First-principles data

[BLYP] Ti3Al2Cu (P-3m1): density of states within about 0.2 eV of the Fermi level = 0.908 states/eV per atom
[DFT (PBEsol)] TiSi2-type Al₂Ru: shear modulus (Hill average) = 109.7 GPa, Young's modulus (Hill average) = 273.5 GPa, Poisson's ratio (Hill average) = 0.246, longitudinal speed of sound in a polycrystal = 7.213 km/s, transverse speed of sound in a polycrystal = 4.186 km/s, elastic Debye temperature = 577.9 K; vs expt.: Debye temperature 520 K (orthorhombic TiSi2 type, ceramic, from elastic constants, ultrasonic pulse echo)
[SG4] Zr5Si4 (R-3m), +1.5% biaxial strain in the (0001) plane: volume = 19.7 Å³/atom
[PET-OMat-S (machine-learned potential)] Na₂AgAsS₄ (Pmn2₁, no. 31): volume = 25.6 Å³/atom